formula  symmetry  case  observed  functional  remark  result
Ti2NbV2Fe  C2/m, no. 12  -3% isotropic strain within the (100) plane  -  PET-OMat-S (machine-learned potential)  -  min. optical phonon freq. at Γ (imag. as negative) 110.5 1/cm
YZr2N3  I4/mmm  -1% biaxial strain in the (001) plane  -  SevenNet-0 (machine-learned potential)  -  cell volume per atom 12.9 Å3/atom
Ti3Si5  P-62m, no. 189  fixed Sc3Si5 cell  -  HSE06  -  near-Fermi-level density of states (DOS, window half-width ≈ 0.2 eV) 0.575 states/eV per atom
LiYTe2  R3m, no. 160  -  -  HSE06+D3(BJ)  -  min. optical phonon freq. at Γ (imag. as negative) 18.11 1/cm
2H-tin(IV) sulfide  P-3m1, no. 164  -  band gap 2.3 eV (hexagonal)  LDA  -  computed band gap 1.24 eV
Lu3SeS2  P-3m1  -  -  GAM  -  heat of formation -1.11 eV/atom
ε-tetramanganese nitride  -  at 3 GPa  Mn4N (Pm-3m) at ambient pressure: volume 11.57 Å³/atom (diffraction)  HSE03  -  cell volume per atom 13.2 Å3/atom
MgMoCu2  P4/mmm, no. 123  -  -  PBEsol  -  computed band gap 0.00 eV
ScTlGeCl6  P312, no. 149  -  -  HSE06+BSE  -  lowest direct exciton binding energy 1.120 eV; photon energy of the first optically allowed exciton resonance 3.171 eV; index of refraction n at a wavelength of 589 nm accounting for electron-hole attraction 2.201
BaZrF6  Cmme  -1.5% biaxial strain in the (001) plane  unstrained BaZrF6 (Cmme): volume 15.02 Å³/atom (293 K, diffraction)  HSE06  -  cell volume per atom 15.0 Å3/atom
MgRuO4  Pnc2, no. 30  -  -  SCAN  doubtful: it includes the strain energy of another functional's geometry  heat of formation -1.62 eV/atom
Cu2HfP2  P-3m1  at 2 GPa  -  PBEsol  -  near-Fermi-level density of states (DOS, window half-width ≈ 0.2 eV) 0.129 states/eV per atom
KRb3I4Br2Cl2  P1, no. 1  -  -  r²SCAN  -  computed band gap 2.24 eV
MnHfCl6  R-3  -  -  WC  -  harmonic mean of the directional hole effective masses 1.324 m0; maximum spin magnetic moment on a single atom 4.485 μ_B
AlW2C2  Immm, no. 71  -  -  HSE06  -  near-Fermi-level density of states (DOS, window half-width ≈ 0.2 eV) 0.238 states/eV per atom
WPt2Ni2  C2/m, no. 12  -  -  SevenNet-0 (machine-learned potential)  doubtful: it relaxed to a cell whose proportions differ from the given one's by over 8%  min. optical phonon freq. at Γ (imag. as negative) 98.29 1/cm